First-principles data

orthorhombic NbPd2 intermetallic (Immm), -1.2% (001) biaxial strain
functional: GGA-PBEsol
DOS within ~0.2 eV of E_F: 0.601 states/eV per atom
mean Fermi velocity ⟨v_F⟩: 5.690 10⁵ m/s
strain energy per atom: 5.622 meV per atom
average in-plane stress (σ_xx + σ_yy)/2 (tensile > 0): -4.981 GPa

orthorhombic calcium gallium germanide Ca4Ga3Ge (Pmm2)
functional: GGA-PBEsol
formation energy from the elements: -0.5 eV/atom

h-BN
functional: rev-vdW-DF2
electron effective mass m*: 0.52 m_0

monoclinic Y2S2Se (C2/m)
functional: MACE-MPA-0+D3(BJ) (machine-learned potential)
shear modulus (VRH average): 26.12 GPa
E_Hill: 65.74 GPa
maximum zone-centre vibrational frequency of the computational cell: 289.2 cm-1
configurational energy (Immm ordering taken as zero): 11.54 meV per atom
Poisson's ratio (Voigt–Reuss–Hill average): 0.258
polycrystalline longitudinal sound velocity: 4.429 km/s

cubic NbCu3 intermetallic (Pm-3m), in the unit cell of NbRu3
functional: MGGAC
remark: doubtful
net magnetization: 0.0 μB per atom

tetragonal ordered In0.25Sc0.25Al0.5N (I-4m2)
functional: HSE
calculated lowest direct bandgap: 3.426 eV

monoclinic scandium tin oxide Sc2Sn2O7 (C2/m)
functional: SevenNet-0 (machine-learned potential)
formation energy from the elements: -2.4 eV/atom

monoclinic hafnium vanadium platinum sulfide HfVPtS6 (Cm)
functional: HISS
calculated band gap: 1.4 eV

monoclinic potassium gold chloride KAuCl4 (P2_1/c), uniaxial strain ∥ [010]: +0.8%
functional: PET-OMAD-S (machine-learned potential)
mean atomic volume: 28 Å^3/atom
lab value: unstrained KAuCl4 (P21/c): volume 27.61 Å³/atom (diffraction)

trigonal Nb3TiC2Ge2 (P3m1)
functional: GGA-PBEsol
DOS within ~0.2 eV of E_F: 0.477 states/eV per atom
shear modulus (VRH average): 92.64 GPa
E_Hill: 239.8 GPa
elastic stiffness constant C11: 274.7 GPa
elastic stiffness constant C12: 137.7 GPa
elastic stiffness constant C13: 162.0 GPa

monoclinic ordered La2PtPdAs1.5P0.5 (C2), (001) in-plane biaxial strain of +2%, no out-of-plane cell relaxation
functional: MACE-MPA-0 (machine-learned potential)
strain energy per atom: 13.81 meV per atom
average in-plane stress (σ_xx + σ_yy)/2 (tensile > 0): 4.638 GPa

tetragonal TlInAl2Po4 (P4/nbm)
functional: BEEF-vdW
remark: doubtful: it includes the strain energy of another functional's geometry
configurational energy (I422 ordering taken as zero): 0.154 meV per atom

trigonal InGa2TeSe2 (P3m1)
functional: PET-OMAD-S+D3(BJ) (machine-learned potential)
shear modulus (VRH average): 20.04 GPa
E_Hill: 50.74 GPa
elastic stiffness constant C11: 79.77 GPa
elastic stiffness constant C12: 26.33 GPa
elastic stiffness constant C13: 17.46 GPa
elastic stiffness constant C33: 52.30 GPa

rhombohedral iron indium tin oxide FeIn2SnO6 (R3)
functional: r2SCAN+rVV10
largest local magnetic moment (spin contribution): 3.657 μB

Ta2S5 (Cmmm)
functional: r²SCAN
volumetric mass density: 5.036 g/cm3
mean NN distance: 2.382 Å
cell length a: 4.884 Å
b-axis length: 14.87 Å
unit cell dimension c: 4.741 Å
average distance from the S site to the atoms in its nearest-neighbour shell: 2.421 Å

tetragonal Ru4Ni5 intermetallic (I4/mmm)
functional: HSE
DOS within ~0.2 eV of E_F: 0.927 states/eV per atom
shear modulus (VRH average): 112.5 GPa
E_Hill: 295.8 GPa
elastic stiffness constant C11: 440.5 GPa
elastic stiffness constant C12: 138.1 GPa
elastic stiffness constant C13: 205.9 GPa

tetragonal Pt4In3Sn intermetallic (I4/mmm)
functional: GGA-PBEsol
DOS within ~0.2 eV of E_F: 0.377 states/eV per atom
shear modulus (VRH average): 15.37 GPa
E_Hill: 44.64 GPa
elastic stiffness constant C11: 187.3 GPa
elastic stiffness constant C12: 127.1 GPa
elastic stiffness constant C13: 152.7 GPa

rhombohedral AlBN2 (R3m)
functional: GGA-PBEsol
mean atomic volume: 8 Å^3/atom

tetragonal LaNi2B2C (I4/mmm)
functional: optB86b-vdW
mean atomic volume: 12 Å^3/atom

tetragonal chromium nitride Cr2N (I4_1/amd)
functional: HSE
calculated band gap: 0.0 eV
lab value: Cr2N (P-31m): band gap 0 eV (metallic, no gap)

triclinic C10H8Br2Cl2N2Pt (P-1)
functional: rVV10
remark: without LO-TO splitting
highest Γ-point phonon frequency: 3136 cm-1

cubic Cr2Ru intermetallic (Fd-3m), at a pressure of 3 GPa
functional: SCAN
mean atomic volume: 12 Å^3/atom

anticotunnite Li2O
functional: r²SCAN
electron effective mass m*: 0.85 m_0

Pb2CdSnTe4 (Cccm), -1.6% uniaxial strain along [100]
functional: r²SCAN
cell length a: 8.873 Å
b-axis length: 12.78 Å
unit cell dimension c: 9.103 Å
volumetric mass density: 7.441 g/cm3
mean NN distance: 3.137 Å
shortest Sn–neighbor distance in the first coordination shell: 3.153 Å

GePBr (P63mc), at 3 GPa
functional: WC
calculated band gap: 0.0 eV

monoclinic Mn2Fe3Co2Pt intermetallic (C2/m)
functional: PET-OMat-S (machine-learned potential)
mean atomic volume: 13 Å^3/atom

tetragonal Ni3AlGa2 intermetallic (P4/mmm), at a pressure of 2.5 GPa
functional: r²SCAN
DOS within ~0.2 eV of E_F: 0.413 states/eV per atom

monoclinic Be2Si2NAs3 (C2)
functional: GGA-PBEsol
mean atomic volume: 15 Å^3/atom

Cs2Lu2Bi2S (I4/mmm)
functional: PET-OMat-S (machine-learned potential)
remark: without LO-TO splitting
highest Γ-point phonon frequency: 312 cm-1

monoclinic cesium magnesium iodide CsMg2I5 (C2)
functional: HSE
calculated band gap: 4.6 eV

orthorhombic rubidium cadmium germanide Rb2CdGe (Cmcm)
functional: HSE
calculated lowest direct bandgap: 0.695 eV

Zr8Rh2FeNi (P4212)
functional: r²SCAN
calculated band gap: 0.0 eV